According to PBE+D3(BJ), the lithium aluminum gallium sulfide Li3Al2GaS6 (space group C2) has a me* of 0.26 mₑ. According to r2SCAN+D3(BJ), the neutral V_S defect (site 4 of 10) in hafnium zirconium niobium sulfide Hf2ZrNb2S10 (space group P1) (30-atom cell) has an electronic density of states near the Fermi level (within about 0.4 eV) of 0.227 states/eV per atom. According to r2SCAN+rVV10, AsPPd3 (space group Pmm2) has an electronic density of states near the Fermi level (within about 0.4 eV) of 0.622 states/eV per atom. At the GGA-PBEsol level, the (1 0 0) face of barium nickel sulfide BaNiS2 (space group P4/nmm) (4.3 Å film) shows a nearest-neighbor distance averaged over all atoms of 2.385 Å, a geometric slab thickness excluding atomic radii of 2.467 Å and a min. internuclear distance of 2.191 Å. At the PBE+D3(BJ) level, the Br_Te defect (next to 3 W) in S2Te2VW (space group P3m1) (25% Br) shows an electronic density of states near the Fermi level (within about 0.4 eV) of 0.537 states/eV per atom, a spin polarization ratio near the Fermi energy of -18.05 %, a total spin magnetic moment of the cell of 1.358 μ_B and a highest spin magnetic moment among all atomic sites of 0.625 μ_B. At the GGA-PBE level, W2C (space group Pbcn) shows an electronic density of states near the Fermi level (within about 0.4 eV) of 0.481 states/eV per atom. At the GGA-PBE level, monoclinic O2Zr(0 1 0) surface (10.5 Å film) shows an ionization potential (IP) of 3.62 eV. Measurements on undoped CuAl0.5Ga0.5O2 (alloy, R-3m) find a band gap of 2.84 eV (optical absorption). At the RPBE level, a neutral O vacancy (next to 1 Cu and 3 Ga) in Cu2GaAlO4 (space group P-3m1) (32-atom cell) shows a calculated largest energy gap near the Fermi level of 1.760 eV and a calculated E_LUMO − E_HOMO of 1.760 eV. According to GGA-PBE, NbMoGe2Si2 (space group Pm) has an electronic density of states near the Fermi level (within about 0.4 eV) of 0.341 states/eV per atom. At the r²SCAN level, the neutral V_Sb defect (next to 4 Ga) in indium gallium antimonide InGa2Sb3 (space group I-4m2) (30-atom cell) shows a calculated E_LUMO − E_HOMO of 0.000 eV. According to GGA-PBE, a (111) thin film of Ru (about 11 Å thick, with Co for the outermost Ru) has a vacuum work function of 4.75 eV. At the r²SCAN level, the Mg_Zn defect (next to 3 S and 1 Se) in ordered ZnSe0.5S0.5 (space group P3m1) (1 in 16) shows a lattice parameter a of 3.917 Å, a unit cell dimension c of 12.85 Å, an average distance from the impurity site to the 4 nearest atoms of 2.470 Å and a volumetric strain based on volume per atom of 0.961 %. When W0.5Mo0.5S2 (alloy, P63/mmc) is measured, the smallest direct gap is 1.92 eV (80 K, reflectance). According to PBE+D3(BJ), ordered W0.5Mo0.5S2 (space group Pm) has a calculated direct gap Eg,dir of 1.585 eV. At the GGA-PBEsol level, intermetallic IrCo3Ni2(10-10) surface (space group P-3m1) (4.4 Å film) shows a surface formation energy of 2.70 J m-2. At the GGA-PBE level, the (11-20) face of platinum telluride PtTe (space group R-3m) (5.9 Å film) shows a vacuum work function of 4.56 eV. According to GGA-PBEsol, a 2D slab of MoS2Se3TeW2 has a mixing enthalpy ΔH_mix with respect to W2MoS3Se3 and W2MoTe3Se3 in the same 2D structure of 8.719 meV/atom. At the optB88-vdW level, BiSbSnTe4 (space group R3m) (remark: doubtful: it includes the strain energy of another functional's geometry) shows a heat of formation of -0.22 eV/atom. At the PBE+D3 level, the (11-20) surface of BAlP2 (space group R3m) (3.5 Å film) shows a calculated direct gap Eg,dir of 1.610 eV. According to PBE+D3(BJ), W3MoS4O4 (space group Cm) has a mass density of 7.906 g/cm^3, a nearest-neighbor distance averaged over all atoms of 2.148 Å, a lattice parameter a of 23.19 Å, a lattice parameter b of 2.985 Å, a unit cell dimension c of 5.101 Å and a β (conventional cell) of 92.69 degrees. According to PET-OMat-S+D3(BJ) (machine-learned potential), the Sb_Mo defect in ordered W0.5Mo0.5Se2 (space group P-6m2) (under +2.4% of biaxial strain in the (0001) plane, 1 in 4) has a ΔE_sub of 4.08 eV. At the HSE06@PBE level, ordered Sn0.5Si0.5O2 (space group Cmmm) shows a calculated Eg of 3.70 eV. According to optB88-vdW, the (0 1 0) face of titanium palladium silicide TiPdSi2 (space group Pmc2_1) (14.3 Å film) (remark: doubtful: it includes the strain energy of another functional's geometry) has a surface formation energy of 1.56 J m-2. At the MACE-MPA-0+D3(BJ) (machine-learned potential) level, a 2D slab of ordered MoS0.25Se1.75 (space group Cm) (2 layers) shows a cleavage energy of 0.53 J m-2. At the GGA-PBEsol level, intermetallic CoAg(11-20) surface (space group R-3m) (8.0 Å film) shows a vacuum work function of 4.29 eV. At the r²SCAN level, a (001) thin film of AsCuS (about 11 Å thick, with Li for the outermost As) shows an electron affinity χ of 4.25 eV. According to DFT-LDA, a (0001) thin film of N4Si3 (about 7 Å thick, with Sb for the outermost N) has a calculated direct gap Eg,dir of 1.506 eV. At the GGA-PBEsol level, the (1 0 0) face of tantalum manganese germanide TaMnGe4 (space group C2/m) (16.5 Å film) shows a magnetic moment of 0.26 μ_B/atom. At the PET-MAD-S 1.6 (machine-learned potential) level, a neutral Bi vacancy in BiTaS4 (space group Cm) (36-atom cell, from the pure elements) (remark: doubtful: it includes the strain energy of another functional's geometry) shows a formation energy E_f of 1.46 eV. At the r²SCAN level, the (10-10) face of lonsdaleite (C) (space group P6_3/mmc) (4.4 Å film, hydrogen-capped) (remark: doubtful: it includes the strain energy of another functional's geometry) shows a surface formation energy with respect to the bulk and H2 molecules of -0.664 J m-2. At the GGA-PBE level, the Pt_Co defect in cobalt nickel silicide CoNiSi4 (space group Pmmn) (1 in 4) shows a lattice parameter a of 3.852 Å, a lattice parameter b of 5.423 Å, a unit cell dimension c of 7.733 Å, an average distance from the impurity site to the 8 nearest atoms of 2.477 Å and a volumetric strain based on volume per atom of 3.607 %. According to GGA-PBEsol, intermetallic Mn2Fe3(1 0 0) surface (space group C2/m) (10.4 Å film) (remark: doubtful) has a vacuum work function of 4.57 eV. According to GGA-PBE, CoGePdSi(1 0 0) surface (space group P2_1) (4.7 Å film) (remark: doubtful: it includes the strain energy of another functional's geometry) has a surface formation energy of 0.95 J m-2.